Calculated properties

Task: estimate the HSE06+D3(BJ) result for a (112̄0) slab of AlAs₄Ga₃ (space group P3m1) (6.0 Å slab).
Answer: IP 5.76 eV

Task: estimate the r2SCAN+D4 result for a (010) slab of β-Ag₂Te (space group P2₁/c) (9.1 Å slab).
Answer: IP 4.94 eV

Task: estimate the HSE06@PBE result for a (110) slab of O₄SiSn (space group I4₁/amd) (4.6 Å slab).
Answer: IP 9.15 eV

Q: What does revPBE give for an isolated sheet of GeSe?
A: The IP is 4.09 eV.

Q: What does r2SCAN+rVV10 give for an isolated sheet of 2H-Te₂W (4 monolayers)?
A: The IP is 4.82 eV.

Q: What does DFT-r2SCAN give for an isolated sheet of Pt₂S₂SeSnTe₃ (remark: doubtful)?
A: The IP is 5.56 eV.

Task: estimate the DFT-PBE result for As substituting for Te (site 3 of 3) in a sheet of Al2TeSe (16.7% As).
Answer: IP 5.22 eV

Q: What does DFT (LDA) give for an isolated sheet of AsBrSn₂ (space group Pmn2₁) (2 monolayers)?
A: The IP is 5.13 eV.

Q: What does vdW-DF-cx give for an isolated sheet of SSeSn₂ (space group P2₁/m) (2 monolayers)?
A: The IP is 4.48 eV.

Task: estimate the DFT-PBEsol result for a (110) slab of zinc-blende GaP (15.4 Å slab).
Answer: IP 5.29 eV
Experimentally, it has an ionisation energy of 5.95 eV ((110) face).

Q: What does DFT (LDA) give for a (100) slab of O₂Si (space group Pna2₁) (10.2 Å slab)?
A: The IP is 7.20 eV.
Experiment gives O2Si (amorphous) an ionisation energy of 9.4 eV.

Task: estimate the DFT-PBE result for the (010) surface of Ga2AlP2As (space group Imm2) (3.9 Å film).
Answer: IP 5.57 eV

Q: What does HSE06@PBE give for a slab model of the (110) surface of CdS (approximately 15 Å thick)?
A: The IP is 6.64 eV.

Task: estimate the DFT-PBEsol result for neutral Se on the Te site in a sheet of SeTeW (36 atoms/cell) (remark: doubtful).
Answer: IP 4.91 eV

Task: estimate the PBE+D3(BJ) result for a sheet of TiSn4S10 (space group C2/m) (1 layer).
Answer: IP 6.46 eV

Task: estimate the DFT-PBE result for a (100) slab of orthorhombic GeMgN₂ (space group Pna2₁) (11.0 Å slab).
Answer: IP 4.81 eV

Q: What does r2SCAN+rVV10 give for an isolated sheet of BiSbTe₃ (space group R3m) (3 monolayers) (remark: doubtful)?
A: The IP is 4.73 eV.

Task: estimate the DFT-r2SCAN result for a (010) slab of AlN₄Sc₃ (space group C2/m) (7.7 Å slab).
Answer: IP 3.56 eV

Q: What does rev-vdW-DF2 give for an isolated sheet of PtSSe₃Sn (space group Pm) (layer count 1) (remark: doubtful)?
A: The IP is 5.52 eV.

Task: estimate the HSE03 result for a (112̄0) slab of As₂GaIn (space group P3m1) (8.4 Å slab).
Answer: IP 5.40 eV

Q: What does r2SCAN+D3(BJ) give for a sheet of InGaSeTe (space group R3m) (1 layer) (remark: doubtful)?
A: The IP is 5.61 eV.

Task: estimate the DFT-PBEsol result for the (100) surface of NaCuSe (space group P4/nmm) (8.1 Å film).
Answer: IP 3.40 eV

Task: estimate the rSCAN result for a (010) slab of AsGa₂P (space group Cm) (11.7 Å slab).
Answer: IP 5.48 eV

Q: What does DFT-PBE give for a (112̄0) slab of KS₂Y (space group R3̄m) (10.1 Å slab)?
A: The IP is 4.45 eV.